Computed values

formula; symmetry; case; measured; method; remark; result
Pt₃TeSe₃; R3m, no. 160; -; -; vdW-DF3-opt2; -; volume 20.8 Å³ per atom
SnMo₅O₈; P2₁/c, no. 14; (011) slab; -; r²SCAN; -; surface energy 0.82 J/m²
Al₃Si₂; Pmma, no. 51; -; -; GGA-PBEsol; -; net moment 0.00 μB per atom
PbAs₂Te₄; C2/c, no. 15; (111) slab; -; r²SCAN+rVV10; perhaps lowered by a distortion; surface energy 0.31 J/m²
LiNbGa₂; P4/mmm, no. 123; spin-orbit: if heavy; -; phonons alone in r²SCAN, at 300 K; -; "phonon-limited resistivity at 300 K 10.43 μΩ cm; mean free path of electrons at 300 K in r2SCAN, with any correction for spin-orbit coupling 18.5 nm"
Na₄Fe₃NiAs₄; P-42m, no. 111; -; -; r²SCAN; -; volume 18.5 Å³ per atom
MgZn2O3; R3m; -; -; r²SCAN; -; bulk modulus 141 GPa
CdZnSi₂As₄; I-4, no. 82; -; -; r²SCAN with independent particles and HSE06's gap, where absorption reaches 1 per μm; -; photon energy at which absorption reaches 1 per μm 1.90 eV
Ti2AlC MAX phase; P63/mmc; -; resistivity = 36 μΩ cm (295 K); r²SCAN; -; resistivity at 300 K 11.1 μΩ cm
Rb₂SnTe₄; Pnma, no. 62; temperature: 300; -; r²SCAN+rVV10; -; lattice thermal conductivity along c at 300 K by the Boltzmann equation in r2SCAN 0.30 W/(m K)
NbSI₂; C2, no. 5; -; -; r²SCAN+D4; -; energy of formation -0.73 eV per atom
zinc-blende HgSe; F-43m; -; volume = 27.98 Å³/atom (diffraction); r²SCAN; -; volume 29.6 Å³ per atom